Cs2NaFeF6 (P-3m1) | r²SCAN+U | volume per atom 19.2 A^3/atom [observed: Cs2NaFeF6 (R-3m): volume 17.28 Å³/atom (diffraction)]
manganese rhodium telluride MnRhTe (F4̄3m, no. 216) | r²SCAN+rVV10 | volume per atom 19.0 A^3/atom